First-principles data

At the DFT-r2SCAN level, the (101) surface of Zr2Ir (I4/mcm) (6.4 Å thick film) shows a surface energy of 1.89 J/m2.
At the DFT-PBEsol level, the (110) surface of TaAu4 (I4/mmm) (8.2 Å thick film) shows a density of states within about 0.2 eV of the Fermi level of 0.622 states/eV per atom.
According to DFT-HSE06, the (001) surface of PdGa (P213) (9.8 Å film) has a calculated band gap of 0.00 eV.
According to TM, a neutral Pd vacancy (site 3 of 4) in Ca2Pd7GaP3 (I-4m2) (26-atom supercell) has a density of states within about 0.4 eV of the Fermi level of 0.397 states/eV per atom.
According to HSEsol, the (010) surface of CaAuBiSe3 (P21/m) (8.1 Å thick film) has an ionization energy of 5.52 eV.
According to PBE0, Ge2Sn2SeSTe2 (Pm) (remark: doubtful: it includes the strain energy of another functional's geometry) has an energy of mixing from GeSnSTe and GeSnSeTe in the R3m structure of -1.316 meV/atom.
According to MACE-MPA-0 (machine-learned potential), Mo2RuCu (P4mm) (remark: without LO-TO splitting) has a top optical phonon of 181 cm-1.
According to r2SCAN+D3(BJ), the (11-20) surface of SrBeAsH (P3m1) (9.9 Å film) has a surface energy of 1.01 J/m2.
According to DFT-HSE06, the (100) surface of NbAs2 (C2/m) (8.1 Å film) has a calculated band gap of 0.00 eV. Experiment gives bulk NbAs2 (C2/m) a band gap of 0 eV (a metal, no gap).
According to optB88-vdW, InGa2N2As (P3m1) (remark: doubtful: it includes the strain energy of another functional's geometry) has an energy of formation of -0.21 eV/atom.
According to DFT-r2SCAN, a Zr-for-Ta substitution in TaNbWMo (Cmm2) (substitution level 1/9) has a substitution energy of 0.81 eV.
According to DFT-PBEsol, CoPd2Se4 (C2/m) has a bulk modulus of 114 GPa.
According to evGW0@r2SCAN, Mg2CuAlSe4 (I-42m) has a calculated widest gap near the Fermi level of 2.529 eV and a calculated gap between filled and empty levels of 2.529 eV.
At the DFT-PBEsol level, YScAg4 (Cmmm) shows a bulk modulus of 96 GPa.
According to WC, a (100)-oriented film of Ca2Ir2In (slab thickness of about 10 Å, indexed in the ordered cell, Ca atoms nearest the surface replaced with Ba) has a density of states within about 0.2 eV of the Fermi level of 0.589 states/eV per atom.
According to DFT-PBEsol, a neutral Ge vacancy (8-fold site) in Y2Sc4Ge3O2 (I4/mmm) (supercell size: 33 atoms, reference: pure elements) has a defect formation energy of 3.71 eV.
According to DFT-HSE06, HfTi2Rh4In (C2/m) has a calculated band gap of 0.00 eV.
At the vdW-DF level, the (100) surface of Pb4CdTe5 (C2/m) (11.6 Å thick film) (remark: doubtful: it includes the strain energy of another functional's geometry) shows a surface energy of 0.42 J/m2.
At the DFT-r2SCAN level, a neutral B vacancy (site 3 of 5) in Ga2B5N6As (Cm) (supercell size: 42 atoms, reference: pure elements) shows a defect formation energy of 2.72 eV.
At the LDA+SOC level, a neutral Au vacancy in AgAuSn (F-43m) (24-atom supercell) shows a density of states within about 0.4 eV of the Fermi level of 0.399 states/eV per atom.
According to DFT-HSE06, Au substituting for Si (site 2 of 2) in two-layer pseudowollastonite (CaSiO3) (C2/c) (1 in 6) has a calculated widest gap near the Fermi level of 2.694 eV, a calculated gap between filled and empty levels of 1.839 eV, a net spin moment of the cell of 1 μB and a largest spin moment on one atom of 0.392 μB.
At the BEEF-vdW level, Sr4Zn3Si (Pmm2) shows a density of states within about 0.4 eV of the Fermi level of 0.763 states/eV per atom.
At the r2SCAN+D3(BJ)-ATM level, a Br-for-O substitution (site 4 of 4) in Ba2VO4 (P21/c) (substitution level 1/16) shows a net spin moment of the cell of 5 μB and a largest spin moment on one atom of 1.229 μB.
At the DFT-r2SCAN level, a neutral Ga vacancy (site 1 of 3) in Ga3B2P5 (R3m) (30-atom supercell) shows a mean outward shift of the defect site's first shell of neighbours of -0.266 Å and a largest shift of a host atom of 0.287 Å.